First-principles data

When hexagonal titanium monocarbide in No. 187 is calculated with LDA (remark: doubtful), the average band velocity magnitude at E_F is 2.464 10⁵ m/s.

We ran HSE06 on GaAl3N4 in R3m and found that its calculated band gap is 4.17 eV. Experiment gives Al0.75Ga0.25N (alloy, wurtzite, P63mc) a band gap of 5.25 eV (film, 300 K, deep-UV photoluminescence).

When hexagonal ZrHf₅O₆ in No. 174 is calculated with r2SCAN, the N(E) within ~0.4 eV of E_F is 0.042 states/eV per atom.

When tetragonal SnSr₄Te₅ in No. 139 is calculated with HSE06, the cell volume per atom is 36.5 Å3/atom.